DFT results

With r2SCAN+U, we obtain for SrNiO₂ in Pmmm a max. atomic moment of 1.57 μB, a μ0M of 0.00 T and a lowest energy among non-FM spin configurations, referenced to FM of -129 meV per magnetic atom.

Calculations on TlNi₁₅CrSi₇O₃₂ in R3m with r2SCAN+U (remark: the magnetic order is undecided) yield a max. atomic moment of 2.48 μB, a μ0M of 0.02 T and a lowest energy among non-FM spin configurations, referenced to FM of -1 meV per magnetic atom.

Calculations on Ta5S8 in C2/m with r2SCAN+rVV10 yield a max. atomic moment of 0.23 μB, a μ0M of 0.00 T, a magnitude of the spin polarization at the Fermi level of 0.00 % and a lowest energy among non-FM spin configurations, referenced to FM of -6 meV per magnetic atom.

Calculations on BiMn₃(IO₃)(SeO₃)₇ in P1 with HSE06 (remark: the magnetic order is undecided) yield a max. atomic moment of 2.60 μB, a μ0M of 0.00 T and a lowest energy among non-FM spin configurations, referenced to FM of -1 meV per magnetic atom.

With r2SCAN+U, we obtain for Co₂(SeO₃)F₂ in Pnma a max. atomic moment of 2.63 μB, a μ0M of 0.00 T and a lowest energy among non-FM spin configurations, referenced to FM of -10 meV per magnetic atom.

With r2SCAN, we obtain for U5Ge3 in I4/mcm a max. atomic moment of 2.78 μB, a μ0M of 1.09 T, a magnitude of the spin polarization at the Fermi level of 69 % and a lowest energy among non-FM spin configurations, referenced to FM of 55 meV per magnetic atom.

Calculations on InTiMo₂O₆ in Amm2 with r2SCAN0 yield a max. atomic moment of 0.20 μB and a μ0M of 0.08 T.

With r2SCAN+U, we obtain for MgMn₃Mo₄O₁₆ in P2 a max. atomic moment of 4.11 μB, a μ0M of 0.21 T and a lowest energy among non-FM spin configurations, referenced to FM of -5 meV per magnetic atom.

Calculations on Pa₂Sc₆C₇ in C2/m with r2SCAN (remark: the magnetic order is undecided) yield a max. atomic moment of 0.10 μB and a μ0M of 0.00 T.

With r2SCAN0, we obtain for GdMg₁₁Si₁₂O₃₆ in Pmm2 (remark: the magnetic order is undecided) a max. atomic moment of 7.10 μB and a μ0M of 0.19 T.

Calculations on Fe₅AlSb₂ in I4/mmm with r2SCAN (remark: the magnetic order is undecided) yield a max. atomic moment of 2.57 μB, a μ0M of 1.05 T, a magnitude of the spin polarization at the Fermi level of 30 % and a lowest energy among non-FM spin configurations, referenced to FM of 4 meV per magnetic atom.

With r2SCAN+rVV10, we obtain for KBaCa₃Co₈GaGe₇ in I4mm (remark: the magnetic order is undecided) a max. atomic moment of 0.68 μB, a μ0M of 0.00 T, a magnitude of the spin polarization at the Fermi level of 0.00 % and a lowest energy among non-FM spin configurations, referenced to FM of -3 meV per magnetic atom.

With r2SCAN, we obtain for Co₃Ni₂Pt in C2/m a max. atomic moment of 2.00 μB, a μ0M of 1.26 T, a magnitude of the spin polarization at the Fermi level of 68 % and a lowest energy among non-FM spin configurations, referenced to FM of 22 meV per magnetic atom.

Calculations on Ag₈Mn₇ThF₄₈ in P1 with r2SCAN+U yield a max. atomic moment of 2.47 μB, a μ0M of 0.18 T and a lowest energy among non-FM spin configurations, referenced to FM of -14 meV per magnetic atom.

Calculations on Pb₈Zr₆TaMoO₂₄ in R3 with r2SCAN (remark: the magnetic order is undecided) yield a max. atomic moment of 1.62 μB and a μ0M of 0.06 T.

Calculations on Co₂HfGe in P6₃/mmc with r2SCAN yield a max. atomic moment of 1.22 μB, a μ0M of 0.00 T, a magnitude of the spin polarization at the Fermi level of 0.00 % and a lowest energy among non-FM spin configurations, referenced to FM of -45 meV per magnetic atom.

Calculations on Ti₅W₄O₁₂(PO₄)₇ in P1 with r2SCAN+U (remark: the magnetic order is undecided) yield a max. atomic moment of 0.74 μB, a μ0M of 0.02 T and a lowest energy among non-FM spin configurations, referenced to FM of 0.0 meV per magnetic atom.

Calculations on Ni3Cu2Be4Bi in P4/nmm with r2SCAN yield a max. atomic moment of 0.10 μB, a μ0M of 0.02 T and a magnitude of the spin polarization at the Fermi level of 5 %.

Calculations on MnFe₄Co₆Si in Immm with r2SCAN yield a max. atomic moment of 3.35 μB, a μ0M of 2.13 T, a magnitude of the spin polarization at the Fermi level of 62 % and a lowest energy among non-FM spin configurations, referenced to FM of 134 meV per magnetic atom.

Calculations on SrNb₃O₆ in P-6 with r2SCAN (remark: the magnetic order is undecided) yield a max. atomic moment of 0.09 μB, a μ0M of 0.02 T and a magnitude of the spin polarization at the Fermi level of 23 %.

With r2SCAN, we obtain for EuHfS₃ in Pnma a max. atomic moment of 6.75 μB, a μ0M of 0.00 T and a lowest energy among non-FM spin configurations, referenced to FM of -5 meV per magnetic atom.

Calculations on Gd₃Cu₅ in Cmcm with r2SCAN (remark: the magnetic order is undecided) yield a max. atomic moment of 7.21 μB, a μ0M of 0.00 T, a magnitude of the spin polarization at the Fermi level of 0.00 % and a lowest energy among non-FM spin configurations, referenced to FM of -9 meV per magnetic atom.

Calculations on Sc4Co7Ge in P-3m1 with r2SCAN yield a max. atomic moment of 1.71 μB, a μ0M of 0.62 T, a magnitude of the spin polarization at the Fermi level of 49 % and a lowest energy among non-FM spin configurations, referenced to FM of 10 meV per magnetic atom.

With r2SCAN, we obtain for Co₄Ge in P2₁3 a max. atomic moment of 1.93 μB, a μ0M of 1.38 T, a magnitude of the spin polarization at the Fermi level of 63 % and a lowest energy among non-FM spin configurations, referenced to FM of 111 meV per magnetic atom.

With r2SCAN, we obtain for Hf2Co3Ni in R-3m a max. atomic moment of 1.48 μB, a μ0M of 0.46 T, a magnitude of the spin polarization at the Fermi level of 33 % and a lowest energy among non-FM spin configurations, referenced to FM of 27 meV per magnetic atom.

With r2SCAN+U, we obtain for CuRu₃O₁₂ in R3c (remark: the magnetic order is undecided) a max. atomic moment of 0.15 μB and a μ0M of 0.04 T.

With r2SCAN, we obtain for Ta₃₁Sb₅Se₄ in P4 (remark: the magnetic order is undecided) a max. atomic moment of 0.20 μB, a μ0M of 0.01 T, a magnitude of the spin polarization at the Fermi level of 0.00 % and a lowest energy among non-FM spin configurations, referenced to FM of 0.0 meV per magnetic atom.

Calculations on Y-211 (BaY₂CuO₅) in Pnma with r2SCAN yield a max. atomic moment of 0.63 μB, a μ0M of 0.00 T and a lowest energy among non-FM spin configurations, referenced to FM of -9 meV per magnetic atom. When BaY2CuO5 (Pnma) is measured, the ordered moment is 0.55 μB (orthorhombic Pnma, for Cu, neutron diffraction).

Calculations on Sr₈Co₁₅MoO₃₂ in Pm with r2SCAN+U (remark: the magnetic order is undecided) yield a max. atomic moment of 2.88 μB and a μ0M of 0.00 T.

With r2SCAN, we obtain for La₂Th₃Ge₃C in P6₃/mcm (remark: the magnetic order is undecided) a max. atomic moment of 0.09 μB, a μ0M of 0.03 T and a magnitude of the spin polarization at the Fermi level of 5 %.

Calculations on Co₂VGa in Fm-3m with r2SCAN yield a max. atomic moment of 1.12 μB, a μ0M of 0.50 T, a magnitude of the spin polarization at the Fermi level of 100 % and a lowest energy among non-FM spin configurations, referenced to FM of 102 meV per magnetic atom. In the lab, it shows a saturation moment per atom of 0.48 μB.

Calculations on Mn3Pd6Pb in C2/m with r2SCAN yield a max. atomic moment of 4.19 μB, a μ0M of 0.00 T, a magnitude of the spin polarization at the Fermi level of 34 % and a lowest energy among non-FM spin configurations, referenced to FM of -148 meV per magnetic atom.